- HfZrIr3Ni3 (Pmm2), 1 + 1 superlattice: r²SCAN formation energy -0.7 eV atom⁻¹
- PdNb$_2$ (I4/mcm, #140): DFT-LDA volume 17 Å^3/atom
- WPt2 (Immm): r²SCAN formation energy -0.3 eV atom⁻¹
- NaPoS$_2$ (I4$_1$/amd, #141): PET-MAD-S 1.6 (machine-learned potential) incompressibility 49 GPa
- Cu$_3$K$_2$RbP$_2$ (R$\bar{3}$m, #166): GGA-PBEsol directionally averaged hole effective mass (harmonic mean) 0.742 m0
- ordered Ta$_{0.5}$Nb$_{0.5}$Mo$_3$ (P4/mmm, #123), superlattice with 1/1 periodicity: MACE-MPA-0 (machine-learned potential) incompressibility 291 GPa
- MoNbAs$_2$ (Pc, #7), superlattice with 2/2 periodicity: PET-MAD-S 1.6 (machine-learned potential) formation energy -0.5 eV atom⁻¹
- NaLiTi2S4 (P21/m), 2 + 2 superlattice: HISS volume 17 Å^3/atom
- In$_2$Al$_2$CuNiCo$_2$ (Pmm2, #25), superlattice with 1/1 periodicity: GGA-PBEsol net magnetic moment μ 0.1 μB per atom
- 1T-CrTe$_2$: rVV10 net magnetic moment μ 0.8 μB per atom; vs lab value: saturation moment per atom = 0.5667 μB
- CuIn (P6$_3$/mmc, #194): GGA-PBEsol formation energy 0.0 eV atom⁻¹
- AgCdInS3 (Cm): r²SCAN volume 25 Å^3/atom
- LaFI$_2$, two-dimensional (2D) nanosheet, parallel bilayer, I-on-I stacking: HSE06+D3 lattice constant a 4.285 Å, mean nearest-neighbor separation 2.898 Å, separation of the outermost nuclei along the surface normal 13.06 Å, distance between the centres of the two layers 8.622 Å
- Al$_3$RuNi (Cmme, #67), superlattice with 2/2 periodicity: BEEF-vdW computed band gap E$_g$ 0.0 eV
- PbInTi$_4$ (Amm2, #38), superlattice with 1/1 periodicity: PET-OMat-S (machine-learned potential) isotropic shear modulus μ (Hill approximation) 35.66 GPa, VRH-averaged elastic modulus E 95.36 GPa, highest zone-center phonon frequency of the computed cell 243.4 cm-1, Hill-averaged Poisson ratio 0.337, longitudinal acoustic velocity (polycrystalline average) 4.407 km s⁻¹, polycrystalline transverse sound velocity 2.185 km s⁻¹
- NbGaBa$_2$O$_6$ (Fm$\bar{3}$m, #225): HSE06+BSE binding energy of the lowest Q = 0 exciton 0.830 eV, index of refraction n at a wavelength of 589 nm accounting for electron-hole attraction 2.263
- Sc4SbAsS2 (R-3m), 1 + 1 superlattice: MS2 electronic DOS in a window of about ±0.4 eV centered on the Fermi energy 0.406 states/eV per atom
- TiNi2SiGe (P4/mmm), 2 + 2 superlattice: r²SCAN formation energy -0.5 eV atom⁻¹
- ScSF (P4/nmm, #129): RPA@r²SCAN formation energy -3.0 eV atom⁻¹
- GaMnB (C2/m, #12): r²SCAN-L (remark: doubtful: it includes the strain energy of another functional's geometry) formation energy -0.1 eV atom⁻¹
- PtTe (P6$_3$/mmc, #194): rev-vdW-DF2 electronic DOS in a window of about ±0.4 eV centered on the Fermi energy 0.559 states/eV per atom
- tetragonal YSi$_2$: r²SCAN formation energy -0.6 eV atom⁻¹
- ZrRu2Si2 (I4/mmm): HSE volume 15 Å^3/atom
- Bi$_2$CaO$_4$ (C2/m, #12): HSE06+BSE median optical transition energy 6.016 eV